DFT results

formula, symmetry, case, functional, remark, result, experimental value
HfAuIn, I4/mmm, "neutral In vacancy, 30-atom cell, from the pure elements", SG4, doubtful: it includes the strain energy of another functional's geometry, formation energy 1.61 eV, -
trigonal Ba3Ta2TiO9, "P-3m1, trigonal", "neutral Ta monovacancy (V(Ta)), 45-atom supercell, referenced to the pure elements", r2SCAN meta-GGA, -, formation energy 1.25 eV, -
cubic HoIn3, "Pm-3m, cubic", "(111) surface plane, d_slab = 5.3 Å", DFT (PBEsol), -, magnetic moment 0.87 μB per atom, -
tetragonal Al3NP2, "P-4m2, tetragonal", "neutral P-on-Al antisite defect (P(Al)) (site 2 of 3), 48-atom supercell, referenced to the pure elements", DFT-LDA, doubtful: it includes the strain energy of another functional's geometry, formation energy 2.33 eV, -
tetragonal Ag2AuVS4, "I-42m, tetragonal", "neutral Au monovacancy (v(Au)), cell size N_atoms = 32", DFT (PBEsol), -, density of states within about 0.4 eV of the Fermi level 0.334 states/eV per atom, -
rhombohedral MoPd3, "R-3m, rhombohedral", -, mTASK, -, density of states within about 0.2 eV of the Fermi level 0.925 states/eV per atom; mean Fermi velocity 4.384 10⁵ m/s, -
tetragonal PtAg3, "I4/mmm, tetragonal", -, DFT (PBEsol), -, bulk modulus 153 GPa, -
Y2NiAs2, P63/mmc, "Sc substituting for Y, 1 in 12", r2SCAN meta-GGA, doubtful: it includes the strain energy of another functional's geometry, substitution energy 0.53 eV, -
tetragonal SrMgPd2Ga, "I-4m2, tetragonal", "(100) surface plane, d_slab = 8.4 Å", HISS+SOC, -, calculated band gap 0.00 eV, -
orthorhombic Zr4GaC2, "Cmcm, orthorhombic", "neutral Ga monovacancy (V(Ga)), cell size N_atoms = 42", r2SCAN meta-GGA, -, mean outward shift of the defect site's first shell of neighbours -0.080 Å; largest shift of a host atom 0.145 Å, -
Ni4In2Sn5Bi, P-42m, -, PBEsol+DMFT, -, largest lasting moment of a d shell in the paramagnet 0.045 μB; largest instantaneous moment of a d shell 0.944 μB; mass enhancement of the quasiparticles 1.125, -
orthorhombic ordered CsPbI1.5Br1.5, "Pmc2_1, orthorhombic", -, HSE06 hybrid DFT, -, formation energy -1.33 eV per atom, -
hexagonal WSSe, "P-6m2, hexagonal", "Mo substitutional on W (Mo(W)) (next to 6 S), 1 out of 8", PBE0@PBE, -, calculated widest gap near the Fermi level 1.828 eV; calculated gap between filled and empty levels 1.828 eV, "WSSe (P3m1): optical gap 1.9 eV (film, 1 layer, 0 K, photoluminescence)"
orthorhombic Ag3AuS2, "Ibam, orthorhombic", "(010) surface plane, d_slab = 12.7 Å", r2SCAN meta-GGA, -, ionization energy 5.10 eV, -
cubic Ra2CaPtO6, "Fm-3m, cubic", "neutral Ca monovacancy (V(Ca)), cell size N_atoms = 40", HSE06 hybrid DFT, -, density of states within about 0.4 eV of the Fermi level 0.565 states/eV per atom, -
SrPtSb, P-6m2, "(11-20) surface, 9.0 Å film", r2SCAN+SOC, doubtful: it includes the strain energy of another functional's geometry, surface energy 0.92 J/m², -
orthorhombic CaMg2Rh, "Pnma, orthorhombic", -, DFT (PBEsol), -, density of states within about 0.4 eV of the Fermi level 0.504 states/eV per atom; shear modulus (Hill average) 24.95 GPa; Young's modulus (Hill average) 65.33 GPa; Poisson's ratio (Hill average) 0.309; longitudinal speed of sound in a polycrystal 4.930 km/s; transverse speed of sound in a polycrystal 2.590 km/s, -
monoclinic MgCu2SiSe3Te, "Cm, monoclinic", "(010) surface plane, d_slab = 8.2 Å", PBEsol+U, doubtful: it includes the strain energy of another functional's geometry, surface energy 0.52 J/m², -
Y2ScNiCu2Al3, Amm2, "neutral Al interstitial, 36-atom cell", r2SCAN+rVV10+SOC, -, density of states within about 0.4 eV of the Fermi level 0.571 states/eV per atom, -
hexagonal NbMoN2, "P-6m2, hexagonal", "neutral Nb monovacancy (V(Nb)), cell size N_atoms = 36", r2SCAN+SOC, -, density of states within about 0.4 eV of the Fermi level 0.342 states/eV per atom, -
orthorhombic RhCo6Ni2Al3, "Fmmm, orthorhombic", "neutral Al monovacancy (V(Al)) (next to 8 Co, 3 Ni and 1 Rh), 36-atom supercell, referenced to the pure elements", r2SCAN meta-GGA, "doubtful: the cells may differ in a second way, such as a distortion that only some of them made, so their differences needn't come from the stated change", formation energy 2.56 eV, -
tetragonal MnAlSi, "P4/nmm, tetragonal", -, DFT (PBEsol), -, transverse speed of sound in a polycrystal 3.980 km/s; elastic Debye temperature 553.7 K, -
trigonal InSnBi, "P3m1, trigonal", "(11-20) surface plane, d_slab = 3.4 Å", HSE12s, doubtful: it includes the strain energy of another functional's geometry, surface energy 0.37 J/m², -
orthorhombic calcium orthostannate, "Pbam, orthorhombic", "Na substitutional on Ca (Na(Ca)), 1 out of 8", r2SCAN+D3(BJ), -, net spin moment of the cell 1 μB; largest spin moment on one atom 0.161 μB, -